{"formula": "Ge2PbSi16Sn", "sg": "No. 6", "case": "biaxially strained by +1.5% in the (001) plane", "xc": "PET-OMat-S (machine-learned potential)", "mean atomic volume [Å^3/atom]": 22.8}
{"formula": "Pd2Ni2GeSi3", "sg": "Pm", "xc": "DFT (PBEsol)", "mean atomic volume [Å^3/atom]": 13.6}
{"formula": "HfO8Ti2W", "sg": "No. 115", "xc": "DFT (PBE)", "mean atomic volume [Å^3/atom]": 12.6}
{"formula": "NiTe2Zr6", "sg": "No. 189", "xc": "RPBE", "mean atomic volume [Å^3/atom]": 21.8}
{"formula": "beta-InSe", "sg": "P63/mmc", "xc": "r2SCAN+D4", "mean atomic volume [Å^3/atom]": 29.9}
{"formula": "CsCl-type RuSi", "sg": "No. 221", "case": "under 12 GPa", "xc": "PET-MAD-S 1.6 (machine-learned potential)", "mean atomic volume [Å^3/atom]": 11.8}
{"formula": "InGaP2", "sg": "R3m", "case": "+2% biaxial strain in the (0001) plane", "xc": "CHGNet 0.3.0+D3(BJ) (machine-learned potential)", "mean atomic volume [Å^3/atom]": 22.6}
{"formula": "MoN6Ti2V3", "sg": "No. 156", "case": "under 15 GPa", "xc": "vdW-DF-cx", "mean atomic volume [Å^3/atom]": 8.7}
{"formula": "Mg3CdSe2Te2", "sg": "Pmmm", "xc": "DFT (PBEsol)", "mean atomic volume [Å^3/atom]": 23.6}
{"formula": "Mn2P2S3Se3", "sg": "No. 146", "xc": "rev-vdW-DF2", "mean atomic volume [Å^3/atom]": 21.4}
{"formula": "CuScS2", "sg": "I-42d", "xc": "DFT (PBE)", "mean atomic volume [Å^3/atom]": 21.3, "experiment": "CuScS2 (P3m1): volume = 18.40 Å³/atom (diffraction)"}
{"formula": "Ga2In3N6Sc", "sg": "No. 12", "xc": "DFT (r2SCAN)", "mean atomic volume [Å^3/atom]": 11.4}